Simulation summary

DFT-PBE run on 4H-SiC (space group P6_3mc), +1.2% isotropic strain within the (0001) plane finished: lattice constant a = 3.131 Å, lattice constant c = 10.11 Å, density = 3.104 g/cm³, mean distance to the nearest neighbour = 1.904 Å, shortest distance from Si to its first shell of neighbours = 1.901 Å, longest distance from Si to its first shell of neighbours = 1.913 Å [measured: unstrained SiC (4-layer polytype, P63mc): density 3.2 g/cm³ (ceramic, sintered, mixed 4H/6H, powder with 1.69 wt% O); unstrained SiC (4H, P63mc): a = 3.073, c = 10.115 Å]
DFT-PBEsol run on β-FeB, -0.8% isotropic strain within the (001) plane finished: lattice constant a = 5.314 Å, lattice constant b = 2.915 Å, lattice constant c = 3.995 Å, density = 7.153 g/cm³, mean distance to the nearest neighbour = 1.948 Å, shortest distance from B to its first shell of neighbours = 1.784 Å [measured: FeB (Pnma): a = 5.501, b = 2.948, c = 4.06 Å (powder X-ray diffraction, on the paper's own axes); unstrained FeB (Pnma): density 6.75 g/cm³]
DFT-PBE run on Sc2InGaN4 (space group P3m1), P3m1 order with 20% unlike pairs finished: lattice constant a = 3.473 Å, lattice constant c = 10.92 Å, density = 4.811 g/cm³, mean distance to the nearest neighbour = 2.066 Å
DFT-PBE run on Rb2CdHfSe4 (space group P-6m2) finished: lattice constant a = 4.727 Å, lattice constant c = 14.89 Å, density = 4.484 g/cm³, mean distance to the nearest neighbour = 2.778 Å
DFT-PBEsol run on Zr3Mo4CrN8 (space group P3m1) (remark: doubtful) finished: lattice constant a = 2.910 Å, lattice constant c = 22.65 Å, density = 8.214 g/cm³, mean distance to the nearest neighbour = 2.169 Å, shortest distance from Mo to its first shell of neighbours = 2.156 Å, longest distance from Mo to its first shell of neighbours = 2.195 Å
DFT-PBEsol run on BaSr2Ti3O9 (space group P-3m1), +2% isotropic strain within the (11-20) plane finished: lattice constant a = 5.610 Å, lattice constant c = 6.918 Å, density = 5.372 g/cm³, mean distance to the nearest neighbour = 2.127 Å, shortest distance from Sr to its first shell of neighbours = 2.738 Å, longest distance from Sr to its first shell of neighbours = 2.843 Å
DFT-r2SCAN run on WMo2C3 (space group P-6m2), +2% uniaxial strain along [1-100] finished: lattice constant a = 2.956 Å, lattice constant c = 8.461 Å, density = 10.82 g/cm³, mean distance to the nearest neighbour = 2.199 Å, shortest distance from C to its first shell of neighbours = 2.198 Å, longest distance from C to its first shell of neighbours = 2.218 Å
DFT-PBE run on Fe3Co2Mn (space group P4/mmm), -2% isotropic strain within the (001) plane finished: lattice constant a = 2.774 Å, lattice constant c = 8.747 Å, density = 8.393 g/cm³, mean distance to the nearest neighbour = 2.440 Å, shortest distance from Mn to its first shell of neighbours = 2.438 Å, longest distance from Mn to its first shell of neighbours = 2.438 Å